crystal & space group & system & theory & remark & result & expt. \\
\hline
C2NbSi & P6_3mc, hexagonal & - & optB88-vdW & - & atomic volume 12.6 Å³ per atom & - \\
Ga3N4Y & Pmmm, orthorhombic & cell parameters taken from YSc3N4 & PBEsol & doubtful & density of electronic states g(E) within roughly 0.2 eV on either side of the Fermi level 0.100 states/eV per atom & - \\
fluorite-type Al2Cu & Fm-3m & -3% biaxial strain in the (001) plane & PBEsol+D3(BJ) & - & atomic volume 14.7 Å³ per atom & unstrained Al2Cu (I4/mcm): volume = 14.96 Å³/atom (diffraction) \\
Al2NP & R-3m, rhombohedral & - & PBE & without LO-TO splitting & top zone-centre optical mode 481 1/cm & - \\
Mo3NaSe3 & P6_3/m, hexagonal & ε_biax = -0.5% in the (11-20) plane & PBE & - & lattice constant c 4.487 Å; calculated density 6.005 g/cm^3; nearest-neighbor distance averaged over all atoms 2.725 Å; minimum first-shell coordination distance d_min of Na 3.262 Å; longest Na–neighbour distance in the first coordination sphere 3.669 Å; lattice strain perpendicular to the (11-20) planes 0.485 % & unstrained Mo3NaSe3 (Tl2Mo6Se6 type, P63/m): a = 8.655, c = 4.485 Å (single crystal, X-ray diffraction) \\
cadmium manganite (CdMn2O4) & I4_1/a, tetragonal & - & SevenNet-0 (machine-learned potential) & not the ground state & single-crystal elastic constant C44 53.87 GPa; ν_H 0.383; aggregate compressional wave velocity V_P 5.703 km/s; transverse sound velocity v_t of the polycrystalline aggregate 2.484 km/s; Debye temperature from elastic constants 360.0 K & - \\
PbSe2Te2Ti & - & two-dimensional (2D) nanosheet & r2SCAN & - & density of electronic states g(E) within roughly 0.2 eV on either side of the Fermi level 0.497 states/eV per atom & - \\
Zn2SSe & P-4m2 & - & HSE06 & - & theoretical band gap 2.63 eV & - \\
Na & C2/m & - & EAM (force field) & - & atomic volume 43.2 Å³ per atom & Na (Im-3m): volume = 39.49 Å³/atom (293 K, diffraction) \\
silver telluride (Ag2Te) & Cmce, orthorhombic & - & LDA & doubtful: it includes the strain energy of another functional's geometry & structural energy difference relative to the P21/c form 77.37 meV/atom & - \\
purple plague (AuAl2) & Fm-3m & at 3 GPa & PET-OMat-S (machine-learned potential) & - & atomic volume 18.0 Å³ per atom & AuAl2 (Fm-3m) at ambient pressure: volume = 18.00 Å³/atom (diffraction) \\
TiVO4 & Cmmm & +2.4% biaxial strain in the (100) plane & PBEsol & - & longest V–neighbour distance in the first coordination sphere 1.948 Å; lattice strain perpendicular to the (100) planes -0.881 % & - \\